Simulation summary

Ag8S (Immm, No. 71), Imm2 starting structure by r2SCAN → density of states within about 0.2 eV of the Fermi energy 0.156 states/eV per atom, relative energy E_rel (reference: Immm structure) 0.000 meV per atom
FeCu3 (P4/mmm, No. 123), +2.4% (001) biaxial strain by r²SCAN+rVV10 → density of states within about 0.4 eV of the Fermi energy 0.736 states/eV per atom, maximum atom-resolved spin moment 3.079 Bohr magnetons
Cs2GeCl3I3 (R3m, No. 160), uniaxial strain ε = +1.5% along [0001] by HSE06 → theoretical Eg (direct) 1.091 eV
BaSrF4 (P4/mmm, No. 123) by TPSS → effective mass of electrons 0.55 m_e
La3Ni2B2N3 (I4/mmm, No. 139) by r2SCAN → cell volume per atom 14.0 A^3/atom; vs experiment: volume 14.38 Å³/atom (diffraction)
Pb2HfTiO6 (P4/mmm, No. 123) by PBEsol → cell volume per atom 13.1 A^3/atom
AuCuSn2 (P3m1, No. 156), uniaxial strain ε = +1% along [0001] by PBEsol → cell volume per atom 20.4 A^3/atom
Mo2Cr2CN3 (P-6m2), P-6m2 order with 15% unlike pairs by LDA (remark: doubtful: it includes the strain energy of another functional's geometry) → relative energy E_rel (reference: P3m1 ordering) 17.57 meV per atom
B1 LiH, uniaxial strain ε = +2% along [111] by PBE → strain energy Es 0.855 meV per atom, uniaxial normal stress (compression negative) 1.995 GPa
CdPdO2 (P4/mmm, No. 123) by LDA → theoretical electronic band gap 0.00 eV
WSiC2 (Cm, No. 8) by PBEsol → theoretical electronic band gap 0.00 eV
ScBiAl2O6 (R3, No. 146), uniaxial strain ε = +1.6% along [0001] by PBE0 (remark: doubtful: the step to a band edge, which was taken from another method's bands, may not hold here) → theoretical Eg (direct) 5.191 eV
HfS2, sheet by RPBE → electron affinity χ 4.98 eV
Ga2AlN3 (P3m1, No. 156) by HSE06@PBE → theoretical electronic band gap 3.69 eV; vs experiment: Ga2AlN3 (alloy, P63mc): band gap 4.09 eV (film, photoluminescence peak)
Si4C3Ge (Amm2, No. 38), uniaxial strain ε = -1% along [001] by PET-OMat-S (machine-learned potential) → cell volume per atom 12.8 A^3/atom
RbGd2CuS4 (Cmcm, No. 63) by PBE+U → maximum atom-resolved spin moment 6.860 Bohr magnetons